First-principles data

r2SCAN meta-GGA gives NaLiGd2F8 (space group Cmcm, #63) a magnetization M of 0.00 μB/atom.
r2SCAN meta-GGA gives RbK2HgF6 (space group P21/c, #14) a magnetization M of 0.00 μB/atom.
r2SCAN meta-GGA gives Sr3HfRuO7 (space group I4mm, #107) a magnetization M of 0.18 μB/atom.
r2SCAN meta-GGA predicts that Ni2Rh3Pt8 (space group P-1, #2) has a magnetization M of 0.52 μB/atom.
r2SCAN+U predicts that TlPuO(AsO4) (space group C2/c) has a magnetization M of 0.50 μB/atom.
r2SCAN meta-GGA gives AgB2O4 (space group I-42d, #122) a magnetization M of 0.10 μB/atom.
r2SCAN+rVV10 gives KAgPuTeSe2 (space group P21/m, #11) a magnetization M of 0.71 μB/atom.
r2SCAN meta-GGA predicts that MoCrB (space group Pmma) has a magnetization M of 0.17 μB/atom.
r2SCAN+U gives Rb2NaNpCl6 (space group P21/c, #14) a magnetization M of 0.40 μB/atom.
r2SCAN meta-GGA predicts that Ta2MnRu3 (space group P4/mmm, #123) has a magnetization M of 0.00 μB/atom.
r2SCAN+U predicts that LiNbO3-type NiTiO3 has a magnetization M of 0.00 μB/atom. Experiment gives NiTiO3 (R-3) a saturation moment per atom of 0.446 μB (in a saturating field, 1.5 K, pulsed-field magnetisation).
r2SCAN meta-GGA gives Sr2HfNbO6 (space group P4/mmm, #123) a magnetization M of 0.00 μB/atom.
r2SCAN meta-GGA gives GaCr5S8 (space group Cm, #8) a magnetization M of 0.21 μB/atom.
r2SCAN meta-GGA predicts that RbCu4F8 (space group C2/m, #12) has a magnetization M of 0.23 μB/atom.
r2SCAN meta-GGA gives YbRu2Si2 (space group I4/mmm, #139) a magnetization M of 0.00 μB/atom.
r2SCAN meta-GGA gives HfZrFeIr (space group F-43m, #216) a magnetization M of 0.27 μB/atom.
r2SCAN+U gives FeHfTaO6 (space group P42nm, #102) a magnetization M of 0.00 μB/atom.
r2SCAN meta-GGA predicts that Sc2Ni3Pt3 (space group Pmmm) has a magnetization M of 0.16 μB/atom.
r2SCAN meta-GGA predicts that V5Fe5Si6 (space group Amm2, #38) has a magnetization M of 0.30 μB/atom.
r2SCAN meta-GGA gives Fe2AuO (space group Ima2, #46) a magnetization M of 1.73 μB/atom.
r2SCAN meta-GGA predicts that Na3Cu2IrO6 (space group C2/m, #12) has a magnetization M of 0.00 μB/atom.
r2SCAN+rVV10 gives SrCa2GaN (space group P4/mmm, #123) a magnetization M of 0.00 μB/atom.
r2SCAN+U gives Cs4CeF7 (space group C2/m, #12) a magnetization M of 0.08 μB/atom.
r2SCAN+rVV10 gives CaAgPuCl6 (space group P-31c, #163) a magnetization M of 0.56 μB/atom.
r2SCAN meta-GGA gives Hf4CoNiP2 (space group Pm, #6) a magnetization M of 0.00 μB/atom.
r2SCAN meta-GGA gives PuCdPN (space group R-3m, #166) a magnetization M of 0.00 μB/atom.
r2SCAN+rVV10 predicts that FrAmTe4 (space group P4/nbm, #125) has a magnetization M of 0.00 μB/atom.
r2SCAN+rVV10 gives OsBrCl6 (space group C2/c, #15) a magnetization M of 0.00 μB/atom.
r2SCAN+U gives Fr2CeCuCl6 (space group Fm-3m, #225) a magnetization M of 0.10 μB/atom.
r2SCAN meta-GGA predicts that V6MnAl (space group Pm-3, #200) has a magnetization M of 0.01 μB/atom.
r2SCAN+rVV10 gives CsCeHgBr6 (space group P312, #149) a magnetization M of 0.11 μB/atom.
r2SCAN meta-GGA predicts that HfFe4Rh (space group F-43m) has a magnetization M of 1.76 μB/atom.